Simulation summary

GGA-PBEsol gives AsO8PV2 [I-4] (fixed Al2AsPO8 cell) a theoretical band gap E_g of 0.81 eV.
GGA-PBE gives Al3As2P [Imm2] (P = 6 GPa) a theoretical band gap E_g of 1.34 eV.
PW91 gives CoMo2Ni [Pmmm] (fixed Fe2CoNi cell) a theoretical band gap E_g of 0.00 eV.
GGA-PBE gives gray tin (Sn) (ε_[001] = -0.8%, uniaxial) a theoretical band gap E_g of 0.00 eV. Experiment gives unstrained Sn (α, Fd-3m) a band gap of 0.0 eV (300 K).
PW91 gives AlCo2Nb [P4/mmm] a theoretical band gap E_g of 0.00 eV.
r²SCAN gives BrPb2Sb [P3m1] a theoretical band gap E_g of 0.54 eV.
revPBE gives C54 Si2Ti a theoretical band gap E_g of 0.00 eV. In experiments on it, the band gap is 0 eV (a metal, no gap).
HSE06@PBE gives ilmenite-type MgSnO3 [R-3] (at 3 GPa) a theoretical band gap E_g of 4.50 eV. Experimentally, MgSnO3 (phase not stated) has an optical gap of 3.38 eV (film, direct allowed, spray-deposited from 1:1 Mg:Sn solution, annealed at 500 C, Tauc plot).
PBE0@PBE predicts that alpha-LiH2N [I-4] (+2.25% shear strain between [001] and [110]) has a theoretical band gap E_g of 5.58 eV.
B3LYP predicts that wurtzite GaSb has a theoretical band gap E_g of 1.16 eV. Experimentally, GaSb (P63mc) has a band gap of 0.84 eV (nanostructure, monochromated valence EELS onset).
MS2 gives a freestanding sheet of S3Se3Sn2Ti a theoretical band gap E_g of 0.41 eV.
HSE06@PBE predicts that SeTeZn2 [P3m1] has a theoretical band gap E_g of 1.39 eV. Measurements on ZnSe0.5Te0.5 (alloy, F-43m) find a band gap of 2.12 eV.
LDA predicts that CGe [R-3m] (P = 3 GPa) has a theoretical band gap E_g of 0.54 eV.
rev-vdW-DF2 predicts that GeO2PbTe [I4mm] (fixed PbSnO2Te cell) has a theoretical band gap E_g of 0.00 eV.
GGA-PBEsol gives IrRe3 [I4/mmm] ((001)-plane biaxial strain: +2%, cell clamped out of plane) a theoretical band gap E_g of 0.00 eV.
LDA gives AlLuO3 [R3c] a theoretical band gap E_g of 4.96 eV.
GW (G₀W₀@PBE) gives AsBGa2N4 [Pm] a theoretical band gap E_g of 0.97 eV.
revTPSS predicts that Al4C5HfNb [R3m] has a theoretical band gap E_g of 0.00 eV.
HSE06@PBE predicts that H6Na2Pt [Fm-3m] has a theoretical band gap E_g of 4.42 eV.
vdW-DF-C09 predicts that PdS4Zr [P2/m] has a theoretical band gap E_g of 0.00 eV.
r²SCAN predicts that CMo2N3Ti2 [P3m1] has a theoretical band gap E_g of 0.00 eV.
r²SCAN predicts that GeO6PbTiZr [Pmm2] (fixed SnPbZrTiO6 cell) has a theoretical band gap E_g of 2.04 eV.
GGA-PBE predicts that a freestanding sheet of GeSe4Sn has a theoretical band gap E_g of 0.26 eV.
HSE06@PBE predicts that MgCdTe2 [P3m1] (+1.5% shear strain between [1-100] and [0001]) has a theoretical band gap E_g of 1.94 eV.
GGA-PBE gives F8NbSb [C2/m] (remark: doubtful: the gap is so narrow that the bands may be crossed or inverted) a theoretical band gap E_g of 0.05 eV.
HSE06@PBE predicts that forsterite (Mg2O4Si) [Pnma] has a theoretical band gap E_g of 6.64 eV. Measurements on Mg2O4Si (Pnma) find a band gap of 8.8 eV (forsterite, olivine, approximate).
r²SCAN gives Ir4SiGe3 [R3] a theoretical band gap E_g of 0.00 eV.
GGA-PBE predicts that LaNaO6Sn2 [Fm-3m] (P = 5 GPa) has a theoretical band gap E_g of 1.70 eV.
GGA-PBEsol predicts that InGa4As5 [R3m] (at 2 GPa) (remark: doubtful: the gap is so narrow that the bands may be crossed or inverted) has a theoretical band gap E_g of 0.11 eV. When Ga0.8In0.2As (alloy, F-43m) is measured, the band gap is 1.13 eV (film, 300 K, direct, epitaxial single crystal on (100) GaAs, n = 1e17 to 1e18 cm-3, electroreflectance).
HSE06@PBE gives SSe3W2 [P3m1] (biaxially strained by -3.6% in the (0001) plane) (remark: doubtful: the step to a band edge, which was taken from another method's bands, may not hold here) a theoretical band gap E_g of 1.39 eV.
GGA-PBE gives CsCuN2Ti [P-4m2] a theoretical band gap E_g of 0.84 eV.
PBE+D3(BJ) gives HfO4Zr [P-3m1] (under +2.25% shear between [1-100] and [11-20]) a theoretical band gap E_g of 4.10 eV.